How well do first-principles methods describe orthorhombic CrVO4 (Cmcm)?

Volume: expt.: 11.38 Å³/atom (diffraction) | calculated: DFT (PBE) 11.87 Å³/atom; r2SCAN meta-GGA 11.44 Å³/atom; PBE+U 12.29 Å³/atom; PET-OMat-S+D3(BJ) (machine-learned potential) 11.93 Å³/atom; PET-OMat-S (machine-learned potential) 12.25 Å³/atom; r²SCAN+rVV10 11.28 Å³/atom; SevenNet-0 (machine-learned potential) 12.3 Å³/atom; MACE-MPA-0 (machine-learned potential) 12.37 Å³/atom; HSE06 hybrid DFT 11.51 Å³/atom; r²SCAN+U+rVV10 11.35 Å³/atom; r²SCAN+U 11.51 Å³/atom; DFT (PBEsol) 11.37 Å³/atom; DFT-LDA 10.91 Å³/atom
Band gap: expt.: 2.62 eV (orthorhombic CrVO4-type (phase III), powder, 300 K, optical absorption) | calculated: DFT-LDA 0.32 eV; HSEsol 3.02 eV; GW (G₀W₀@r²SCAN) 3.20 eV; WC 0.55 eV; rSCAN 1.35 eV; r²SCAN+U+rVV10 2.41 eV; DFT (PBE) 0.60 eV; r2SCAN meta-GGA 1.99 eV; DFT (PBEsol) 0.39 eV; HSE06 hybrid DFT 3.73 eV; PW91 0.80 eV; r²SCANh 3.26 eV; r²SCAN+rVV10 1.97 eV; SCAN 1.60 eV
Highest zone-center phonon (calculated without LO-TO splitting): expt.: 930 cm⁻¹ (powder, Raman spectroscopy) | calculated: r²SCAN+U 943 cm⁻¹; r2SCAN meta-GGA 938 cm⁻¹
Néel temperature: expt.: 50 K; 51 K | calculated: r²SCAN+U 28 K
Bulk modulus: expt.: 63 GPa (orthorhombic CrVO4-type (phase III), 300 K, high-pressure powder XRD) | calculated: r²SCAN+rVV10 111 GPa; r2SCAN meta-GGA 109 GPa; r²SCAN+U+rVV10 110 GPa; r²SCAN+U 109 GPa